Calculated properties

compound & symmetry & case & method & result & measured \\
\hline
O3-NaCoO2 & R-3m & - & GGA-PBEsol & mass density 5.080 g/cm3; average nearest-neighbor distance ⟨d$_{NN}$⟩ 2.024 angstrom; a-axis lattice constant 2.890 angstrom; lattice constant c 15.44 angstrom; avg. distance from Na to its 6 NNs 2.320 angstrom & a = 2.889, c = 15.609 Å (O3 three-layer trigonal, single crystal, hexagonal setting, single-crystal diffraction) \\
GaAl2PSb2 & Cm & - & GGA-PBEsol & mass density 4.271 g/cm3; average nearest-neighbor distance ⟨d$_{NN}$⟩ 2.467 angstrom; a-axis lattice constant 13.86 angstrom; unit-cell parameter b 4.181 angstrom; lattice constant c 5.903 angstrom; conventional unit cell angle β 115.2 degrees & - \\
cubic tripotassium bismuthide & #225 & - & r²SCAN & mass density 3.406 g/cm3; average nearest-neighbor distance ⟨d$_{NN}$⟩ 3.724 angstrom; a-axis lattice constant 8.601 angstrom; average distance from the K site to its 8 nearest neighbors 3.724 angstrom & a = 8.805 Å (powder X-ray diffraction); K3Bi (hexagonal, P63/mmc): density 2.98 g/cm³ (calculated (X-ray) density) \\
cubic ordered Cs$_{0.75}$K$_{0.25}$F & #221 & - & GGA-PBEsol & mass density 4.274 g/cm3; average nearest-neighbor distance ⟨d$_{NN}$⟩ 2.922 angstrom; a-axis lattice constant 5.845 angstrom; avg. distance from Cs to its 6 NNs 2.922 angstrom; avg. distance from K to its 6 NNs 2.922 angstrom & - \\
cubic InB$_3$P$_4$ & #215 & - & GGA-PBEsol & mass density 3.853 g/cm3; average nearest-neighbor distance ⟨d$_{NN}$⟩ 2.089 angstrom; a-axis lattice constant 4.889 angstrom; avg. distance from In to its 4 NNs 2.346 angstrom; avg. distance from B to its 4 NNs 2.052 angstrom & - \\
cubic SrF2 & Fm-3m & +1.5% biaxial strain in the (110) plane & GGA-PBEsol & mass density 4.276 g/cm3; average nearest-neighbor distance ⟨d$_{NN}$⟩ 2.497 angstrom; shortest Sr–neighbor distance in the first coordination shell 2.497 angstrom; longest Sr–neighbour distance in the first coordination sphere 2.527 angstrom; out-of-plane strain ε$_⊥$ for the (110) orientation -1.269 % & unstrained SrF2 (fluorite, Fm-3m): density 4.24 g/cm³ \\
tetragonal AlIrTi$_2$ & #123 & - & GGA-PBEsol & mass density 8.630 g/cm3; average nearest-neighbor distance ⟨d$_{NN}$⟩ 2.694 angstrom; a-axis lattice constant 3.254 angstrom; lattice constant c 5.724 angstrom; average distance from the Ir site to its 8 nearest neighbors 2.677 angstrom & - \\
cubic potassium auride oxide (K$_3$AuO) & #221 & -1% equibiaxial strain in (001) & r²SCAN & mass density 3.900 g/cm3; average nearest-neighbor distance ⟨d$_{NN}$⟩ 2.810 angstrom; shortest K–neighbor distance in the first coordination shell 2.588 angstrom; longest K–neighbour distance in the first coordination sphere 2.624 angstrom; out-of-plane strain ε$_⊥$ for the (001) orientation 0.366 % & - \\